[r2SCAN meta-GGA] rhombohedral Zr2NiAl3(12-32) slab [R-3m]: γ_surf = 2.04 J m⁻²
[r2SCAN meta-GGA] orthorhombic BaAg2In5 [Immm]: mean atomic volume = 26.0 Å^3/atom
[r²SCAN+rVV10] alpha-SnS [Pnma], (011) surface: γ_surf = 0.41 J m⁻²
[r2SCAN meta-GGA] orthorhombic Ag2GeO3 [P2_12_12_1]: electronic contribution to the dielectric constant from r2SCAN = 5.49
[DFT (PBEsol)] MnFe2B4 [Immm], (105) surface: γ_surf = 2.59 J m⁻²
[optB86b-vdW] hexagonal SrCu6As4 [P-6m2]: total magnetic moment per atom = 0.00 Bohr magnetons per atom
[r2SCAN meta-GGA] ε-FeSi-type NiSi: bulk modulus B = 204 GPa [experiment: bulk modulus 161 GPa (powder, diamond anvil cell XRD at room temperature)]
[r2SCAN meta-GGA] orthorhombic Mg3MnTe4 [Pmn2_1]: ΔH_f = -0.94 eV atom⁻¹
[HSE06 hybrid DFT] Ba2ScSbO6 [Fm-3m]: calculated smallest direct gap = 5.40 eV [experiment: band gap 4.2 eV (powder, diffuse reflectance)]
[r2SCAN meta-GGA] tetragonal Cs4SiS4(210) slab [P4_2/nmc]: γ_surf = 0.15 J m⁻²
[r2SCAN meta-GGA] orthorhombic FeCo2B(010) slab [Pnma]: γ_surf = 2.80 J m⁻²
[r2SCAN meta-GGA] cubic Ba2CdRuO6 [Fm-3m]: largest site-resolved magnetic moment = 1.07 μ_B, volume magnetization μ_0M = 0.16 T, magnitude of the spin polarisation P at the Fermi energy = 100 %, energy of the lowest non-ferromagnetic order relative to the ferromagnetic state = 11 meV per magnetic atom
[AFQMC on cohesion (with the RPA's size correction)] Cu2BeGeSe4 [I-4]: E_coh (AFQMC) = 3.654 eV atom⁻¹, proportion of the cohesion energy arising from correlation effects = 46 %
[r2SCAN meta-GGA] orthorhombic Ba3WN4(010) slab [Pbca]: γ_surf = 0.65 J m⁻²
[PBEsol+DMFT at 600 K with U = 4.1 eV, paramagnetic] MgMo2O4 [Fd-3m], u: 4.1, double counting: following, bands: pbesol, kelvin: 600: paramagnetic DMFT band gap = 0.7 eV, largest PM-state long-lived site magnetic moment along one axis calculated with DMFT = 2.55 μ_B, largest instantaneous local magnetic moment along one axis from DMFT = 2.77 μ_B
[r2SCAN meta-GGA] cubic FeIr3 [Pm-3m]: ΔH_f = -0.08 eV atom⁻¹
[r²SCAN+rVV10] orthorhombic La3SnSi [Cmmm]: ΔH_f = -0.77 eV atom⁻¹
[r2SCAN meta-GGA] cubic Cs2AgAlF6 [Fm-3m]: calculated density = 5.20 g cm⁻³, E_hull (compound itself excluded from the hull) = -21 meV/atom, cohesive energy of the solid = 4.37 eV atom⁻¹
[r2SCAN meta-GGA] Sc2Ni3Ge4 [Cmce]: mean atomic volume = 14.7 Å^3/atom
[r2SCAN meta-GGA] tetragonal Nd4ZnS3 [I4/mmm]: shear elastic modulus = 46 GPa, E-modulus = 116 GPa
[r²SCAN+rVV10] B4C [Cm], (11-1) surface (remark: may be polar): γ_surf = 3.76 J m⁻²
[r²SCAN+U] monoclinic Tl2MoF5 [C2/c]: shear elastic modulus = 10 GPa, E-modulus = 26 GPa
[r2SCAN meta-GGA] MnPd2 [Pnma]: mean atomic volume = 14.9 Å^3/atom
[r²SCAN+rVV10] TiP-type HfAs(10-12) slab: electron work function = 3.62 eV